First-principles data

When Al (fcc, Fm-3m) is measured, the mean surface energy is 1.1 J/m². Calculations on a (0001) slab of hexagonal close-packed Al with r²SCAN yield a γ$_{surf}$ of 0.83 J/m². With r²SCAN, we obtain for interstitial Cl in Zr3SiO8 in I-42m (remark: with one O atom pushed out of its site) a relaxation volume of one Cl interstitial of 19.9 Å^3. Calculations on Fe$_4$Ti$_2$O$_9$ in P1 with r2SCAN+U yield a total magnetic moment per atom of 0.00 μ_B/atom. With r²SCAN, we obtain for Zr$_2$Ti$_3$Ge$_4$ in Pnma a mass per unit volume of 6.67 g/cm³, an energy relative to the most stable decomposition products of -84 meV per atom, a cohesive energy per atom of 5.44 eV atom⁻¹ and an electronic DOS g(E$_F$) of 0.51 per eV per atom. With r²SCAN, we obtain for La2Pt3Ge in Pmm2 a mass per unit volume of 11.43 g/cm³, an energy relative to the most stable decomposition products of 29 meV per atom, a cohesive energy per atom of 5.95 eV atom⁻¹ and an electronic DOS g(E$_F$) of 0.49 per eV per atom. With r2SCAN+rVV10, we obtain for SrGd$_2$O$_4$ in Pnma a B$_0$ of 105 GPa. Calculations on FeSbSe in P21/c with HSE yield a calculated bandgap energy of 1.18 eV. Calculations on Li$_3$CoFe$_2$O$_6$ in C2/m with r²SCAN yield a total magnetic moment per atom of 0.00 μ_B/atom. With the study of a defect in HSE06 (in r2SCAN's lattice), we obtain for Mn on In's site in bixbyite In2O3 in Ia-3 a HSE06 donor ionization energy of 1.19 eV and a HSE06-calculated depth ΔE of the deepest defect level from the closer of E$_c$ and E$_v$ of 1.19 eV. With r²SCAN, we obtain for Th5Pb3 in P63/mcm a B$_0$ of 74 GPa. With r²SCAN, we obtain for H at an interstitial site in HfZrAs in Pnma an E$_{bind}$ (single H interstitial) of 0.74 eV, a relaxation volume of one H interstitial of 2.5 Å^3 and a net spin moment change of the simulation cell after inserting one hydrogen atom of 0.00 μ_B. Experiment gives Nb3B2 (P4/mbm) a work function of 3.35 eV (extrapolated to 0 K from linear high-temperature dependence). Calculations on a (201) slab of Nb$_3$B$_2$ in P4/mbm with GGA-PBEsol yield a workfunction of 4.30 eV. With r2SCAN+rVV10, we obtain for a (210) slab of o-MoRuP a γ$_{surf}$ of 2.41 J/m². Calculations on a (10$\bar{1}$2) slab of Zr$_5$Sn$_3$N in P6$_3$/mcm with r²SCAN yield a workfunction of 3.98 eV. With r²SCAN, we obtain for the (113) surface of Zr3Ga3Al in C2/m a γ$_{surf}$ of 1.64 J/m². Calculations on interstitial C in Mg4Se3S in R3m with r2SCAN+rVV10, against HSE06's band edges yield a donor energy level below the bottom of the conduction band of 2.43 eV, an acceptor ionization energy ΔE$_A$ from the valence band edge of 3.06 eV and a deepest defect level measured from the nearest band edge of 1.26 eV. With HSE06, on the structure from r2SCAN+U, we obtain for La3SmFe4O12 in Pm an optical dielectric constant of 5.19. Calculations on YHf$_3$N$_4$ in R$\bar{3}$m with r²SCAN yield a shear modulus of 163 GPa and an elastic modulus (E) of 403 GPa. Calculations on Ba$_3$Sb$_2$O$_8$ in R$\bar{3}$m with r²SCAN yield a mass per unit volume of 5.70 g/cm³, an energy relative to the most stable decomposition products of 60 meV per atom and a cohesive energy per atom of 4.94 eV atom⁻¹. Calculations on a neutral missing Cu atom in Cu$_2$CdGeSe$_3$S in Cm (Cu-rich) with r²SCAN yield an E$_f$ of 0.32 eV. With HSE, we obtain for Rb$_2$CdO$_2$ in Pbcn a calculated direct gap E$_g$^dir of 2.71 eV. Calculations on Ca$_2$GeS$_4$ in Pnma with HSE yield a volume per atom of 25.6 Å³/atom. With r²SCAN, we obtain for Sr$_2$Au$_6$Si$_3$ in P$\bar{6}$2m a shear modulus of 27 GPa and an elastic modulus (E) of 73 GPa. Calculations on Sc3AsTe3 in Pm-3m (elements: metals) with r2SCAN+rVV10 yield a ΔE for the lowest-energy site swap of two unlike atoms of 0.61 eV. Calculations on Ta$_4$Cu$_3$ in P6/mmm with r²SCAN yield a surface energy for the energetically favored orientation and termination of 1.85 J/m². Measurements on Nb3Ga (Pm-3n) find a volume of 17.21 Å³/atom (diffraction). Calculations on A15 Nb$_3$Ga with r²SCAN yield a volume per atom of 17.2 Å³/atom. Calculations on a (100) slab of ordered CuIn$_{0.5}$Al$_{0.5}$S$_2$ in I$\bar{4}$ with r²SCAN yield a γ$_{surf}$ of 1.08 J/m². With r2SCAN+rVV10, we obtain for olivine Er$_2$ZnS$_4$ a heat of formation of -1.99 eV atom⁻¹. With r²SCAN, we obtain for RbAg$_4$In$_8$ in I4/mmm a heat of formation of -0.08 eV atom⁻¹. Calculations on NpRuGa2(12-1) in P2_1/m with r²SCAN yield a workfunction of 3.95 eV. With HSE, we obtain for ScInSe$_2$ in R$\bar{3}$m a calculated bandgap energy of 0.48 eV. With HSE, we obtain for Ba$_4$CoNbO$_8$ in Cmmm a calculated direct gap E$_g$^dir of 3.17 eV.